Calculated properties

Calculations on ZrPdGeSi in Pmn21 with PET-MAD-S 1.6 (machine-learned potential) yield a lowest optical phonon at the zone centre (negative if imaginary) of 74.68 cm⁻¹.
With r2SCAN, we obtain for Nb$_2$AsP in Cm a lattice constant a of 12.09 Å, a lattice constant b of 3.394 Å, a lattice constant c of 6.808 Å, a density of 7.220 g/cm³, a mean distance to the nearest neighbour of 2.559 Å and a β of the conventional cell of 106.2 °.
Calculations on Ca2SnO4 in Pbam (at 12 GPa) with r2SCAN yield a lattice constant a of 5.622 Å, a lattice constant b of 9.385 Å, a lattice constant c of 3.198 Å, a density of 5.174 g/cm³, a mean distance to the nearest neighbour of 2.111 Å and a shortest distance from Ca to its first shell of neighbours of 2.283 Å. Experiment gives Ca2SnO4 (Pbam) a = 5.754, b = 9.702, c = 3.266 Å (diffraction, on the paper's own axes).
Calculations on NbCr$_7$ in I4/mmm with r²SCAN+rVV10 yield a volume of 12.1 Å³/atom.
Calculations on AlB2-type NbB2 in P6/mmm with HISS+SOC yield a calculated band gap of 0.00 eV. Experimentally, it has a band gap of 0 eV (a metal, no gap).
Calculations on Bi$_2$Se$_2$IBr in Pm (+2.4% [001] uniaxial strain) with rVV10 yield an energy relative to the unstrained cell of 1.792 meV/atom and a uniaxial stress, positive in tension of 0.696 GPa.
Calculations on Zr$_3$Si$_5$ in P$\bar{6}$2m with LDA yield a density of states within about 0.2 eV of the Fermi level of 0.528 states/eV per atom.
With r²SCAN+rVV10, we obtain for Cs2KCuF6 in Fm-3m a largest spin moment on one atom of 1.230 μB.
Calculations on ZnIn2Se4 in P-42m (+2% biaxial strain in the (001) plane, other dimensions held) with HISS (remark: without LO-TO splitting) yield a highest zone-center phonon of 214 cm-1.
Calculations on Pd$_8$Ga in I4/mmm with GFN1-xTB (tight binding) yield an elastic constant C44 of 33.84 GPa, a Poisson's ratio (Hill average) of 0.434, a longitudinal speed of sound in a polycrystal of 3.872 km/s, a transverse speed of sound in a polycrystal of 1.324 km/s and an elastic Debye temperature of 180.1 K.
With r2SCAN, we obtain for HgZn$_4$Te$_5$ in I$\bar{4}$m2 (pressure: 2 GPa) a volume of 28.7 Å³/atom.
Calculations on SnGe in P$\bar{3}$m1 (pressure: 1 GPa) with r2SCAN yield a change in volume of -1.911 %.
Calculations on Nb$_2$Co in I4/mcm with r2SCAN yield a density of states within about 0.2 eV of the Fermi level of 0.865 states/eV per atom.
Calculations on CsMg$_2$Hg$_2$As$_3$ in Pmmm with PBEsol yield a bulk modulus of 30 GPa.
Calculations on AgIn in I41/amd with r2SCAN yield a resistivity times mean free path, ρλ (in the basal plane) of 9.021 10⁻¹⁶ Ω m² and a resistivity times mean free path, ρλ (along c) of 8.845 10⁻¹⁶ Ω m².
With r²SCANh, we obtain for Ba$_2$MgS$_2$Br$_2$ in I4/mmm (ε$_{biax}$ = -2% in the (100) plane) a calculated band gap of 3.58 eV.
Calculations on YGa$_2$Ge$_2$ in I4/mmm with BEEF-vdW (remark: doubtful: it includes the strain energy of another functional's geometry) yield a formation energy of -0.18 eV/atom.
Calculations on Ti$_3$Fe$_2$Zn in P4/mmm (pressure: 7.5 GPa) with r2SCAN (remark: without LO-TO splitting) yield a highest zone-center phonon of 373 cm-1.
With r2SCAN, we obtain for SiCO$_2$Cl in C2/m a mean distance from the Si site to its 4 nearest neighbours of 2.153 Å.
With SCAN, we obtain for Ge$_2$Si in P3m1 (remark: doubtful: it includes the strain energy of another functional's geometry) a formation energy of 0.02 eV/atom.
Calculations on Cs$_2$RbBr$_3$F$_6$ in C2/m with r2SCAN yield a formation energy of -1.93 eV/atom.
With HSE06, we obtain for β-Sn a density of states within about 0.2 eV of the Fermi level of 0.414 states/eV per atom and a mean Fermi velocity of 14.38 10⁵ m/s.
Calculations on W$_2$PtAg in Amm2 with r²SCAN+SOC yield a volume of 15.8 Å³/atom.
With r2SCAN, we obtain for BN in F-43m a mean lattice thermal conductivity at 300 K of 832.2 W/(m K) and a mean lattice thermal conductivity at 300 K with a single isotope of each element of 1851 W/(m K). Experimentally, BN (F-43m) has a thermal conductivity of 760 W/(m K) (cubic, 300 K).